First-principles data

Within HSE06, disilicon dinitride oxide [Cmc2₁, #36] (+1.6% biaxial strain in the (100) plane, other dimensions held) is found to have a computed band gap of 6.36 eV.

molybdenum [Im-3m, #229] (-1% uniaxial strain along [110]) was studied in HSE06, where its density of states within about 0.2 eV of the Fermi level equals 0.442 states/eV per atom and its mean Fermi velocity equals 9.702 10⁵ m/s.

Within PBEsol, H₄La₂Te [R-3m, #166] is found to have an elastic constant C13 of 30.92 GPa, an elastic constant C33 of 129.1 GPa, an elastic constant C44 of 30.76 GPa, a Poisson's ratio (Hill average) of 0.250, a longitudinal speed of sound in a polycrystal of 4.508 km/s and a transverse speed of sound in a polycrystal of 2.602 km/s.

GeHfO₆Sn [P312, #149] was studied in MACE-MPA-0+D3(BJ) (machine-learned potential), where its volume equals 11.3 Å³/atom.

Al₅Rh₄Ti [P4/mmm, #123] was studied in LDA, where its density of states within about 0.2 eV of the Fermi level equals 0.347 states/eV per atom.

Within HSE06, VRu2Zn [P4/mmm] is found to have a lowest optical phonon at the zone centre (negative if imaginary) of 98.12 cm⁻¹.

CaSr₄Te₅ [I4/mmm, #139] was studied in r2SCAN+rVV10, where its computed band gap equals 2.03 eV.

Within SCAN+rVV10, AuNbTi [P4/nmm, #129] is found to have a volume of 16.9 Å³/atom.

CuS₃ScSn [P2₁/m, #11] was studied in HSEsol, where its computed smallest direct gap equals 1.996 eV.

AlPtRuZn [F-43m, #216] was studied in MACE-MPA-0 (machine-learned potential), where its volume equals 13.9 Å³/atom.

magnesium orthosilicate [P-3m1, #164] was studied in r2SCAN, where its lowest optical phonon at the zone centre (negative if imaginary) equals 154.3 cm⁻¹, its mean electronic relative permittivity equals 2.710, its long-wavelength refractive index (mean over directions) equals 1.646 and its birefringence (extraordinary less ordinary index) equals 0.025. When Mg2SiO4 (forsterite, Pnma) is measured, the size of the birefringence is 0.035 (at 589 nm). When Mg2SiO4 (olivine) is measured, the refractive index is 1.651 (at 589 nm, mean index).

Ge3Si11 [R3m] (+2.4% uniaxial strain along [1-100], other dimensions held) was studied in Tersoff (force field), where its energy relative to the unstrained cell equals 6.281 meV/atom and its uniaxial stress, positive in tension equals 4.028 GPa.

Within r2SCAN, Ga₃In₃P₄Sb₂ [P3m1, #156] (+1.5% shear strain between [11-20] and [1-100]) is found to have a lowest optical phonon at the zone centre (negative if imaginary) of 27.75 cm⁻¹.

Hf₄ScTi [Amm2, #38] (+1.2% biaxial strain in the (100) plane) was studied in r2SCAN, where its computed band gap equals 0.00 eV.

Within r2SCAN-L, NaRhSe₂ [R-3m, #166] is found to have a formation energy of -0.79 eV/atom.

RuAuBi2O6 [R3] was studied in PBEsol, where its volume equals 14.0 Å³/atom.

Within PBEsol, Mg5ZnO6 [P-6m2] (at 4 GPa) is found to have a lowest optical phonon at the zone centre (negative if imaginary) of 117.3 cm⁻¹, a mean lattice thermal conductivity at 300 K of 32.44 W/(m K), a lattice thermal conductivity across the c axis at 300 K of 30.79 W/(m K), a lattice thermal conductivity along the c axis at 300 K of 35.73 W/(m K) and a mean lattice thermal conductivity at 300 K with a single isotope of each element of 33.97 W/(m K).

Within MS1, CdLi₂S₃SiTe [Cm, #8] is found to have a formation energy of -0.91 eV/atom.

Within r2SCAN+D3(BJ), Zr4P2Se3S [Pm] (-2.25% uniaxial strain along [100]) (remark: without LO-TO splitting) is found to have a highest zone-center phonon of 388 cm-1.

Within optB88-vdW, Ru₄ScV₃ [P4/mmm, #123] is found to have a computed band gap of 0.00 eV.

Within mBJ, indium arsenate [Cmmm, #65] is found to have a hole mass (harmonic mean over directions) of 1.924 m_e.

arsenopyrite-type iridium pernitride (-1.2% biaxial strain in the (010) plane) was studied in r2SCAN (remark: without LO-TO splitting), where its highest zone-center phonon equals 918 cm-1.

Ga₂In₂PSb₃ [P3m1, #156] (-1.6% uniaxial strain along [0001]) was studied in r2SCAN, where its lattice constant a equals 4.376 Å, its lattice constant c equals 14.23 Å, its density equals 5.384 g/cm³, its mean distance to the nearest neighbour equals 2.639 Å, its shortest distance from In to its first shell of neighbours equals 2.544 Å and its longest distance from In to its first shell of neighbours equals 2.779 Å.

Within PET-MAD-S 1.6 (machine-learned potential), zirconium dialuminide [P6/mmm, #191] (-3% uniaxial strain along [1-100]) is found to have a volume of 17.7 Å³/atom.

Within DD-r2SCANH, Br₆CsHgY [P312, #149] (at 1 GPa) is found to have a computed band gap of 4.50 eV.

Within GFN1-xTB (tight binding), 4H-silicon carbide [P6₃mc, #186] (-3.6% biaxial strain in the (0001) plane) is found to have an energy relative to the unstrained cell of 47.88 meV/atom and a mean in-plane stress, positive in tension of -19.85 GPa.

CuNiTe [F-43m, #216] was studied in HSE06 (remark: without LO-TO splitting), where its highest zone-center phonon equals 217 cm-1.

AsCuMg [P6₃mc, #186] was studied in PET-MAD-S 1.6 (machine-learned potential), where its lowest optical phonon at the zone centre (negative if imaginary) equals 38.70 cm⁻¹.

Within r2SCAN+D3(BJ), CuInOS [C2/m, #12] is found to have a formation energy of -0.90 eV/atom.

Within PBEsol, hexagonal cesium vanadium trichloride (remark: not the ground state) is found to have a largest spin moment on one atom of 2.009 μB. Measurements on CsVCl3 (P63/mmc) find an ordered moment of 1.9 μB (CsNiCl3 type, single crystal, for V, extrapolated to 0 K).

Within r2SCAN, magnesium nitride [P6₃/mmc, #194] (-0.75% biaxial strain in the (0001) plane) (remark: without LO-TO splitting) is found to have a highest zone-center phonon of 680 cm-1.

Within HSE06, strontium magnesium molybdate [I4/m, #87] is found to have a computed band gap of 3.65 eV. As measured, Sr2MgMoO6 (I4/m) has a band gap of 2.7 eV (powder, diffuse reflectance).